DFT results

Calculations on Bi2Sb4Se2Te7 (space group C2/m) with PBE0 (remark: doubtful: the step to a band edge, which was taken from another method's bands, may not hold here) yield a computed electronic band gap of 0.48 eV.

As measured, CsCdBr3 (P63/mmc) has an optical gap of 4.1 eV (experimental value quoted from earlier work). With revPBE+D3(BJ), we obtain for hexagonal CsCdBr3 a computed electronic band gap of 3.06 eV.

Calculations on KYZr2O6 (space group P4/mmm) with DFT (PBE) yield a computed electronic band gap of 2.72 eV.

With DFT (PBE), we obtain for GeSi2O6 (space group C222) (-1.2% biaxial strain in the (001) plane) a computed electronic band gap of 4.66 eV.